{"compound": "K2PbSiTe4", "space_group": "C2/m, monoclinic", "system": "biaxial ε_∥ = -0.75%, (001) plane", "method": "DFT (PBE)", "average volume per atom [A^3/atom]": 33.9}
{"compound": "lutetium manganese sulfide Lu2MnS4", "space_group": "Fd-3m, cubic", "system": "+1% uniaxial strain parallel to [110]", "lab value": "unstrained Lu2MnS4 (Fd-3m): volume = 23.26 Å³/atom (diffraction)", "method": "PET-OMat-S+D3(BJ) (machine-learned potential)", "average volume per atom [A^3/atom]": 22.4}